tetragonal Pd₃Ga₂AlI₂ in I4̄m2 / DFT (PBE) (remark: doubtful: it includes the strain energy of another functional's geometry) / ΔHf -0.4 eV atom⁻¹
hexagonal NbSiC₂ in P6₃mc / DFT (PBE) (remark: doubtful: it includes the strain energy of another functional's geometry) / ΔHf 0.1 eV atom⁻¹
orthorhombic Sn₉Pb₃O₁₆ in C222 / PW91 (remark: doubtful: it includes the strain energy of another functional's geometry) / ΔHf -1.3 eV atom⁻¹
trigonal HfCrCN in P3m1 / MACE-MPA-0 (machine-learned potential) / ΔHf -0.4 eV atom⁻¹
Hf3SnO8 in Pmm2 / DFT (PBE) / ΔHf -3.0 eV atom⁻¹
rhombohedral GaAlPSb in R3m / DFT (PBE) / ΔHf -0.3 eV atom⁻¹
tetragonal BiNO₄ in I4₁/amd / SevenNet-l3i5 (machine-learned potential) / ΔHf -0.3 eV atom⁻¹
cubic BaSrHfSnO₆ in F4̄3m / DFT (PBEsol) / ΔHf -2.9 eV atom⁻¹
tetragonal CuZn₄O₅ in I4̄m2 / AM05 (remark: doubtful) / ΔHf -1.2 eV atom⁻¹
orthorhombic Ta₂TiMoS₈ in Pmm2 / DFT-LDA (remark: doubtful: it includes the strain energy of another functional's geometry) / ΔHf -1.2 eV atom⁻¹
tetragonal BaFeHfO₄ in I4mm / DFT-LDA (remark: doubtful: it includes the strain energy of another functional's geometry) / ΔHf -2.8 eV atom⁻¹
FeNiGe in P63/mmc / DFT (PBEsol) (remark: not the ground state) / ΔHf -0.2 eV atom⁻¹
monoclinic TiPtS₂Se₂ in C2/m / DFT-LDA (remark: doubtful: it includes the strain energy of another functional's geometry) / ΔHf -0.7 eV atom⁻¹
monoclinic Co₄GeSi₃ in Pm / PET-OMat-S (machine-learned potential) / ΔHf -0.4 eV atom⁻¹
HfZrTi2O8 in Pmm2 / DFT-LDA (remark: doubtful: it includes the strain energy of another functional's geometry) / ΔHf -3.7 eV atom⁻¹
trigonal palladium disulfide in P3̄m1 / optB86b-vdW (remark: doubtful: it includes the strain energy of another functional's geometry) / ΔHf -0.3 eV atom⁻¹ [experiment: PdS2 (Pbca): formation enthalpy = -81 kJ/mol, or -0.28 eV/atom (298 K, thermochemical tables)]
tetragonal Sn₅Ge₃O₈ in P4mm, 33% unlike-species pairs, P4mm ordering / optB86b-vdW (remark: doubtful: it includes the strain energy of another functional's geometry) / ΔHf -1.4 eV atom⁻¹
trigonal In₂GaPSb₂ in P3m1 / optB86b-vdW / ΔHf -0.1 eV atom⁻¹
orthorhombic In₃GaNSb₃ in Pmm2 / PET-MAD-S 1.6 (machine-learned potential) / ΔHf 0.1 eV atom⁻¹
monoclinic Pd₂HgCoO₄ in C2/m / revTPSS (remark: doubtful: it includes the strain energy of another functional's geometry) / ΔHf -0.4 eV atom⁻¹
orthorhombic Al₄AsSb₃ in Cmmm / DFT (PBE) (remark: doubtful: it includes the strain energy of another functional's geometry) / ΔHf 0.2 eV atom⁻¹
monoclinic SbBN₂ in C2/m / SevenNet-l3i5 (machine-learned potential) (remark: doubtful: it includes the strain energy of another functional's geometry) / ΔHf -0.1 eV atom⁻¹
Sr4Mn6SO16 in Fmm2 / PBE+U / ΔHf -2.3 eV atom⁻¹
trigonal InGaP₂ in P3m1 / PET-OMat-S (machine-learned potential) / ΔHf -0.3 eV atom⁻¹